DFT results

Within r2SCAN meta-GGA, NbVHfN3 [I4mm] is found to have a resistivity times mean free path, ρλ (along c) of 388.0 10⁻¹⁶ Ω m².
ZnCdMgTe3 [P3m1] was studied in DFT-LDA, where its volume equals 30 Å³ per atom.
SbCuS2 [P3m1] was studied in GGA-PBE, where its lowest optical phonon at the zone centre (negative if imaginary) equals 42.25 cm⁻¹.
Within r2SCAN meta-GGA, fcc Ir [Fm-3m] (-3% biaxial strain in the (001) plane) is found to have a resistivity from phonons at 300 K (in the basal plane) of 4.284 μΩ cm, a resistivity from phonons at 300 K (along c) of 3.948 μΩ cm, an electron-phonon coupling constant λ of 0.414 and an electrons' mean free path at 300 K of 9.417 nm. Experimentally, unstrained Ir (fcc, Fm-3m) has a resistivity of 4.7 μΩ cm, a resistivity of 5.3 μΩ cm (273 K) and an electron–phonon coupling constant of 0.35.
Within GGA-PBEsol, zinc-blende CdS ((111) plane strained biaxially by -1%) is found to have a longitudinal speed of sound in a polycrystal of 4.221 km/s, a transverse speed of sound in a polycrystal of 1.867 km/s and an elastic Debye temperature of 215.9 K. Experimentally, unstrained CdS (P63mc) has a longitudinal speed of sound of 4.5 km/s (300 K). Experimentally, unstrained CdS (hexagonal, class 6mm, P63mc) has a transverse speed of sound of 1.8 km/s (piezoelectrically stiffened shear mode v4D). Experimentally, unstrained CdS (wurtzite, P63mc) has a Debye temperature of 215 K (calorimetric, low-temperature limit).
Within r2SCAN meta-GGA, Cu3Li [Pm-3m] is found to have a density of states within about 0.4 eV of the Fermi level of 0.270 states/eV per atom.
Within PW91, CaGe [Cmcm] (remark: doubtful) is found to have a mean Fermi velocity of 3.840 10⁵ m/s.
Within DFT-LDA, In2ZnSe4 [I-4] is found to have a formation energy of -0.6 eV per atom.
C15 YIr2 [Fd-3m] was studied in DFT-LDA, where its density of states within about 0.2 eV of the Fermi level equals 0.594 states/eV per atom.
Within PET-OMat-S+D3(BJ) (machine-learned potential), AlGa2P2N [Cm] is found to have a lowest optical phonon at the zone centre (negative if imaginary) of 111.7 cm⁻¹, a mean lattice thermal conductivity at 300 K of 29.66 W/(m K) and a mean lattice thermal conductivity at 300 K with a single isotope of each element of 30.34 W/(m K).
ZnO [F-43m] was studied in RPBE, where its volume equals 13 Å³ per atom. In the lab, ZnO (P63mc) shows a volume of 11.90 Å³/atom (298 K, diffraction).
Within DFT-LDA, hcp Ag [P63/mmc] (at 3 GPa) is found to have a lowest optical phonon at the zone centre (negative if imaginary) of 83.38 cm⁻¹.
GaAs (+3% (111) biaxial strain, out-of-plane dimension fixed) was studied in GGA-PBEsol, where its mean distance to the nearest neighbour equals 2.489 Å, its shortest distance from Ga to its first shell of neighbours equals 2.489 Å and its longest distance from Ga to its first shell of neighbours equals 2.521 Å.
Within GGA-PBEsol, HfNbSi2 [P4/mmm] is found to have a resistivity at 300 K of 56 μΩ cm.
Within r2SCAN meta-GGA, 2H-AlAgO2 (at 4 GPa) is found to have a computed band gap of 2.1 eV. In the lab, AlAgO2 (Pna21) at ambient pressure shows a band gap of 2.83 eV.
Within GGA-PBEsol, BeO [Fm-3m] is found to have a computed band gap of 8.3 eV. Experimentally, BeO (P63mc) has a band gap of 10.5 eV (300 K, average over anisotropy).
RhAg3 [Pm-3m] was studied in DFT-LDA, where its formation energy equals 0.2 eV per atom.
SiSn [P-6m2] (+2.25% biaxial strain in the (0001) plane) was studied in GGA-PBE, where its computed band gap equals 0.0 eV.
calcite LuBO3 [R-3c] was studied in GGA-PBEsol, where its computed smallest direct gap equals 5.356 eV.
zircon-type LuPO4 was studied in GGA-PBEsol, where its bulk modulus equals 157 GPa. Measurements on it find a bulk modulus of 169.3 GPa (Hill average of elastic constants measured by Brillouin scattering).
Within MACE-MPA-0 (machine-learned potential), K3OI [Pm-3m] is found to have a bulk modulus of 18 GPa.
MoNbCSi [P3m1] was studied in GGA-PBEsol, where its resistivity at 300 K equals 81 μΩ cm.
rock-salt HfN [Fm-3m] was studied in GGA-PBEsol (remark: without LO-TO splitting), where its highest zone-center phonon frequency equals 504 cm⁻¹.
rock-salt NaBr (at 4 GPa) was studied in PET-OMAD-S (machine-learned potential), where its volume equals 23 Å³ per atom. In experiments on NaBr (Fm-3m) at ambient pressure, the volume is 26.64 Å³/atom (diffraction).
VLaBN [P4/nmm] was studied in r2SCAN meta-GGA (remark: doubtful; without LO-TO splitting), where its highest zone-center phonon frequency equals 1021 cm⁻¹.
ZnLiP [F-43m] (ε_[001] = -0.5%, uniaxial) was studied in GW (G₀W₀@PBEsol), where its computed smallest direct gap equals 2.373 eV.
Within GGA-PBEsol, SrMg [Pm-3m] (remark: without LO-TO splitting) is found to have a highest zone-center phonon frequency of 172 cm⁻¹.
rock-salt SrO [Fm-3m] ((001) plane strained biaxially by +1.5%) was studied in GGA-PBEsol, where its mean electron effective mass equals 0.51 electron masses. Experimentally, unstrained SrO (Fm-3m) has an electron mass of 0.77 m_e (polaron, Hall mobility).
Within MACE-MPA-0 (machine-learned potential), L10 AlTi (at 5 GPa) is found to have a lowest optical phonon at the zone centre (negative if imaginary) of 244.8 cm⁻¹.
ZnKP [P63/mmc] was studied in GGA-PBEsol, where its computed smallest direct gap equals 0.919 eV.
fcc La [Fm-3m] ((001) plane strained biaxially by +1%) was studied in GGA-PBE, where its volume equals 37 Å³ per atom. In the lab, unstrained La (Fm-3m) shows a volume of 37.30 Å³/atom (diffraction).
Within MS2, AuCuIn [F-43m] (on the lattice of AuAgIn) is found to have a density of states within about 0.2 eV of the Fermi level of 0.435 states/eV per atom and a mean Fermi velocity of 10.15 10⁵ m/s.